DFT results

Measurements on CaMgC2O6 (R-3) find a shear modulus of 45 GPa (dolomite, isotropic polycrystal average), a Young's modulus of 116.6 GPa (dolomite), a Poisson's ratio of 0.3 (dolomite, isotropic polycrystalline average), a C11 of 205 GPa (ultrasonic), a C12 of 71 GPa (ultrasonic) and a C13 of 57.4 GPa (ultrasonic). According to HSEsol, dolomite CaMgC$_2$O$_6$ in R$\bar{3}$, no. 148 has an effective isotropic shear modulus μ of 48.8 GPa, a polycrystalline elastic modulus E of 126 GPa, a polycrystalline Poisson's ratio ν of 0.292, a c$_{11}$ of 217 GPa, a c$_{12}$ of 74.0 GPa and a c$_{13}$ of 63.5 GPa.
According to DD-r²SCANH with r²SCAN's spin-orbit coupling, Cs$_2$Ba$_3$P$_4$O$_{14}$ in P2$_1$2$_1$2$_1$, no. 19 (r2SCAN-optimized structure) has a calculated VBM–CBM gap of 8.84 eV.
When SrF2 (Fm-3m) is measured, the zone-centre LO phonon is 381 cm⁻¹ (fluorite, 298 K). According to PBE+D3, cubic SrF$_2$ has a highest vibrational frequency at Γ including longitudinal-transverse optical splitting of 375 1/cm and a zone-center LO phonon frequency of 375 1/cm.
In experiments on Mo2N (I41/amd), a = 4.21, c = 8.06 Å (tetragonal). According to BEEF-vdW, tetragonal Mo$_2$N has a unit-cell parameter a of 4.261 Å and a lattice parameter c of 8.039 Å.
As measured, ZnCu2SiS4 (Pmn21) has a band gap of 3.25 eV (orthorhombic, wurtzite-derived). At the RPBE level, wurtz-stannite ZnCu$_2$SiS$_4$ shows a calculated VBM–CBM gap of 1.18 eV.
When CeO2 (Fm-3m) is measured, the C44 is 60 GPa (Brillouin scattering). According to DFT-LDA, ceria (CeO2) in Fm-3m has a c$_{33}$ of 377 GPa, a c$_{44}$ of 67.7 GPa and a c$_{66}$ of 67.7 GPa.
According to HSEsol, spinel Fe$_2$CdO$_4$ (remark: in its own antiferromagnetic order) has a net magnetization of 0.00 μ_B/atom.
In experiments on In2Li2GeSe6 (Cc), a = 12.723, b = 7.453, c = 12.67 Å (single crystal, 296 K, single-crystal diffraction, on the paper's own axes). At the HSEsol level, In$_2$Li$_2$GeSe$_6$ in Cc, no. 9 shows a unit-cell parameter a of 12.690 Å, a unit-cell parameter b of 7.449 Å, a lattice parameter c of 12.626 Å and a unit-cell angle β of 109.91 deg.
Experiment gives HgIn2S4 (Fd-3m) a smallest direct gap of 1.75 eV (optical reflection). At the GGA-PBE level, HgIn2S4 in Fd-3m shows a calculated smallest direct gap of 0.54 eV.
At the RPBE level, tetragonal AuCsCl$_3$ perovskite shows an E$_{form}$ of -1.07 eV per atom.
In experiments on MoNa3O4Cl (P4/nmm), the volume is 16.66 Å³/atom (296 K, diffraction). At the PBE+D3 level, MoNa$_3$O$_4$Cl in P4/nmm, no. 129 shows an average volume per atom of 16.5 Å3/atom.
Experiment gives CrAs (Pnma) a volume of 15.57 Å³/atom (diffraction). According to LAK, orthorhombic CrAs has an average volume per atom of 17.5 Å3/atom.
At the SCAN level, ZnSc2S4 in Fd-3m shows an E$_{form}$ of -1.85 eV per atom.
Experiment gives MnRh2Ge (Fm-3m) a = 5.993 Å (L21, 298 K). According to HSE, L21 MnRh$_2$Ge has a unit-cell parameter a of 6.040 Å.
When BaF2 (Fm-3m) is measured, the zone-centre LO phonon is 319 cm⁻¹ (fluorite). At the DFT-LDA level, cubic BaF$_2$ shows a highest vibrational frequency at Γ including longitudinal-transverse optical splitting of 353 1/cm and a zone-center LO phonon frequency of 353 1/cm.
According to r²SCAN+D3, geikielite (TiMgO$_3$) in R$\bar{3}$, no. 148 (remark: the highest of several in any direction) has a zone-center LO phonon frequency of 823 1/cm.
In the lab, CeC2 (I4/mmm) shows an ordered moment of 1.74 μB (for Ce, 5 K, neutron powder diffraction). According to revPBE+D3, α-CeC$_2$ has a m$_{spin}$(Ce) of 0.00 μ_B.
In experiments on W2Na2O7 (Cmce), the volume is 14.36 Å³/atom (diffraction). At the r²SCAN+D4 level, W$_2$Na$_2$O$_7$ in Cmce, no. 64 shows an average volume per atom of 14.2 Å3/atom.
Experiment gives CdDyCsSe3 (Cmcm) a band gap of 2.57 eV (single crystal, (010) face). According to r²SCAN0, CdDyCsSe$_3$ in Cmcm, no. 63 (remark: 4f levels left out) has a calculated smallest direct gap of 4.09 eV.
As measured, Mg2Ca (P63/mmc) has a formation enthalpy of -40.2 kJ/mol, or -0.139 eV/atom (Laves phase, 298 K, Sn solution calorimetry). According to BEEF-vdW, hexagonal Laves phase Mg$_2$Ca has an E$_{form}$ of -0.13 eV per atom.
According to HSE, delafossite CuAlO2 in R-3m has a calculated VBM–CBM gap of 3.48 eV.
When ZrO2 (monoclinic, P21/c) is measured, the highest zone-centre phonon is 753 cm⁻¹ (powder, Raman spectroscopy). According to PET-OMat, harmonic, on a structure that the potential relaxed and DFT didn't, cubic ZrO$_2$ in Fm$\bar{3}$m, no. 225 (remark: without LO-TO splitting) has a highest optical phonon frequency at Γ of 545 1/cm.
As measured, Te (P3121) has a = 4.457, c = 5.927 Å (trigonal (A8)). At the vdW-DF3-opt2 level, trigonal Te shows a unit-cell parameter a of 4.373 Å and a lattice parameter c of 6.002 Å.
According to HSE, SbSeI in Pnma has a calculated smallest direct gap of 2.12 eV.